DFT results

As measured, unstrained PbSe (Fm-3m) has a volume of 28.45 Å³/atom (120 K, diffraction). When rock-salt lead selenide in Fm-3m, cubic (biaxial ε_∥ = -1%, (110) plane) is calculated with rVV10, the cell volume per atom is 30.0 A^3/atom.

When RhCa2 in Fm-3m, cubic is calculated with mBEEF, the cell volume per atom is 28.4 A^3/atom.

We ran r²SCAN on InAl3N3Sb in P3m1 and found that its cell volume per atom is 16.0 A^3/atom.

When Mg6Ga2N in Fm-3m is calculated with HSE06, the cell volume per atom is 17.7 A^3/atom.

When Ir3Fe in P4/mmm, tetragonal is calculated with HSE06, the cell volume per atom is 13.8 A^3/atom.

When Sb4AlNAs4 in I-4, tetragonal is calculated with LDA, the cell volume per atom is 23.4 A^3/atom.

When Hg3GeO4 in P1 is calculated with SevenNet-l3i5+D3(BJ) (machine-learned potential), the cell volume per atom is 17.7 A^3/atom.

When SnZrY in P4/nmm, tetragonal is calculated with r²SCAN, the cell volume per atom is 26.3 A^3/atom.

When TiHfSe2Te2 in P-3m1, trigonal (uniaxial strain ε = +0.5% along [11-20]) is calculated with r2SCAN+D3(BJ), the cell volume per atom is 25.9 A^3/atom.

Measurements on ZnTe (P63mc) find a volume of 27.59 Å³/atom (diffraction). We ran CHGNet 0.3.0 (machine-learned potential) on wurtzite ZnTe in P63mc and found that its cell volume per atom is 29.6 A^3/atom.

When SnPd2Ca in R-3m, rhombohedral (uniaxial strain ε = +3% along [1-100]) is calculated with r²SCAN, the cell volume per atom is 21.5 A^3/atom.

When Pt2MgSi2 in C2/m, monoclinic is calculated with MACE-MPA-0 (machine-learned potential), the cell volume per atom is 16.7 A^3/atom.

When VMo3Ta2C3 in P3m1, trigonal is calculated with r²SCAN, the cell volume per atom is 12.7 A^3/atom.

We ran LAK on MgBa2Se2I2 in I4/mmm, tetragonal and found that its cell volume per atom is 35.7 A^3/atom.

We ran HSE06 on HgPb2SeTe2 in Imm2, orthorhombic and found that its cell volume per atom is 30.8 A^3/atom.

When InCu2LaO4 in P-3m1, trigonal is calculated with r²SCAN, the cell volume per atom is 16.0 A^3/atom.

When Ni6Ge2Si in P-6 is calculated with SOGGA, the cell volume per atom is 11.2 A^3/atom.

When ordered Ga0.2Al0.8N in Imm2, orthorhombic is calculated with PET-OMat-S+D3(BJ) (machine-learned potential), the cell volume per atom is 10.6 A^3/atom.

We ran GFN1-xTB (tight binding) on Si4CGe3 in Amm2, orthorhombic (under an applied pressure of 3 GPa) and found that its cell volume per atom is 19.5 A^3/atom.

We ran r²SCAN on AlAuScLi in F-43m, cubic and found that its cell volume per atom is 16.4 A^3/atom.

When Zr4W in P-1 is calculated with HSE06, the cell volume per atom is 21.8 A^3/atom.

When BaPdCuGa in R3m (-3% biaxial strain in the (0001) plane) is calculated with HSE06, the cell volume per atom is 22.8 A^3/atom.

When AgCuMgCa3 in I4/mmm, tetragonal is calculated with PBEsol, the cell volume per atom is 25.3 A^3/atom.

We ran PET-OMat-S (machine-learned potential) on Al5Hf3B in R32, rhombohedral and found that its cell volume per atom is 16.5 A^3/atom.

We ran PBEsol on CuCo3NbTa in R3m, rhombohedral (biaxial ε_∥ = +3%, (0001) plane) and found that its cell volume per atom is 12.9 A^3/atom.

When ZnHfN2 in R-3m is calculated with r²SCAN, the cell volume per atom is 13.7 A^3/atom.

When CsAuMgTe2 in Cmme is calculated with r²SCAN, the cell volume per atom is 36.4 A^3/atom.

When Cu4NiCo in P4/mmm, tetragonal is calculated with MACE-MPA-0 (machine-learned potential), the cell volume per atom is 11.6 A^3/atom.

We ran HSE06 on NbYSe4 in C2/c, monoclinic (biaxial ε_∥ = +1%, (010) plane) and found that its cell volume per atom is 25.0 A^3/atom.

In the lab, SnSe (Fm-3m) shows a volume of 27.27 Å³/atom (diffraction). We ran PBEsol on rock-salt tin selenide in Fm-3m, cubic and found that its cell volume per atom is 26.3 A^3/atom.

Measurements on Cu4Zr3Si2 (P-62m) find a volume of 15.55 Å³/atom (diffraction). When Cu4Zr3Si2 in P-62m, hexagonal is calculated with optB88-vdW, the cell volume per atom is 15.7 A^3/atom.

We ran OFR2 on VCsOBrCl3 in P1, triclinic (biaxial ε_∥ = -1%, (100) plane) and found that its cell volume per atom is 26.9 A^3/atom.